Simulation summary

Crystal, Space group, System, Method, Result, measured
Re3Se4Cl, P-1, -, hybrid DFT (HSE06), "calculated smallest direct band-gap energy E_g,dir 1.91 eV", -
Re2O3NF2, Pmmm, -, "r2SCAN+rVV10, for the best-conducting or the mean polarisation", E_pl of the lowest plasmon mode (best-conducting or average polarization) 2.10 eV, -
SbI3Cl8, P-1, -, r2SCAN+rVV10, volume per atom 31 Å^3/atom, volume = 31.29 Å³/atom (diffraction)
HfMo8Ga, P4/m, spin-unpolarized, DFT (r2SCAN), formation energy from the elements 0.0 eV atom⁻¹, -
barium hydride, P4/nmm, -, hybrid DFT (HSE06), "calculated smallest direct band-gap energy E_g,dir 4.37 eV", -
Li2MgSnTe4, I-4, -, r2SCAN+rVV10, formation energy from the elements -0.8 eV atom⁻¹, -
lead magnesium tungstate, R3, -, hybrid DFT (HSE06), calculated bandgap 3.4 eV, -
CdIn3Sb4, P-43m, -, PBEsol with the coupling to phonons, Sommerfeld coefficient 9.22 mJ/(mol K²), -
Sr2CrSbO6, R-3, -, DFT (r2SCAN), volume per atom 12 Å^3/atom, -
Na5Li2P5O16, Cc, -, r2SCAN+rVV10, formation energy from the elements -2.4 eV atom⁻¹, -
MgGa2Ge2O8, P-3, -, DD-r2SCANH with spin-orbit coupling, calculated bandgap 6.3 eV, -
Ta5AlC4, R-3m, -, DFT (r2SCAN), volume per atom 13 Å^3/atom, -
TaWO5(ClO2), P-1, -, "r2SCAN, of the electrons alone, at long wavelengths", refractive index 2.069; linear birefringence 0.390, -
alpha-La3Al11, -, -, r2SCAN+rVV10, magnetic moment per atom 0.0 μ_B/atom, -
lithium stannate, C2/m, -, hybrid DFT (HSE06), volume per atom 10 Å^3/atom, -
alpha-zirconium nitride chloride, Pmmn, -, HSE06+D3, calculated bandgap 2.9 eV, ZrNCl (R-3m): band gap = 2.5 eV
ZrMo3Tc4, Im-3m, -, DFT (r2SCAN), formation energy from the elements -0.1 eV atom⁻¹, -
BaAl6Ge2, P4/mmm, "wavelength: 354, thickness: 10", "r2SCAN, from the optical spectrum", Drude plasma frequency 5.74 eV, -
TlFe3Te3, P63/m, -, r2SCAN+rVV10, theoretical density 7.94 g/cc; cohesive energy 3.59 eV atom⁻¹, -
LuAuGe, P63mc, -, DFT (PBEsol), theoretical density 12.65 g/cc; DOS at the Fermi level 0.14 per eV per atom, -
AgSe2, Pnnm, -, DFT (PBEsol), volume per atom 23 Å^3/atom, -
Hf2NCl2, P-3m1, -, DFT (PBEsol), formation energy from the elements -1.7 eV atom⁻¹, -
cesium trifluoride, Pa-3, -, "an independent-particle absorption spectrum (r2SCAN, shifted to HSE06's gap)", birefringence at 589 nm 0.000; 589 nm refractive index 1.66; calculated absorption onset offset E_onset − E_g 0.04 eV, -
Ti3TcC2As2, P3m1, -, DFT (PBEsol), volume per atom 13 Å^3/atom, -
CaAl2Te4, I-4, -, DFT (r2SCAN), ε_elec from r2SCAN 6.44, -
Zr2Cu, I4/mmm, -, DFT (r2SCAN), magnetic moment per atom 0.0 μ_B/atom, -
Ba2Ag2Pb, Immm, -, DFT (r2SCAN), volume per atom 32 Å^3/atom, -
TlIn3I2Br2, Pmm2, -, r2SCAN+rVV10, theoretical density 5.86 g/cc; energy above the convex hull of competing phases 10 meV/atom; cohesive energy 2.70 eV atom⁻¹, -
potassium hexafluorohafnate, P-3m1, -, DFT (r2SCAN), formation energy from the elements -3.7 eV atom⁻¹, -
tungsten dioxydibromide, Cc, -, "an independent-particle absorption spectrum (r2SCAN+D4, shifted to HSE06's gap)", photon energy at α = 1 × 10⁴ cm⁻¹ 2.39 eV; independent-particle electronic dielectric constant 5.82; polarization anisotropy of the absorption onset 0.42 eV; linear absorption coefficient at a wavelength of 350 nm 62.43 per μm; calculated absorption onset offset E_onset − E_g 0.32 eV, -
Fe3Rh2Ga, P-3m1, -, r2SCAN+rVV10, magnetic moment per atom 1.6 μ_B/atom, -
LiHg2In2, Immm, -, DFT (r2SCAN), theoretical density 9.36 g/cc; energy above the convex hull of competing phases 22 meV/atom; cohesive energy 1.61 eV atom⁻¹; DOS at the Fermi level 0.38 per eV per atom, -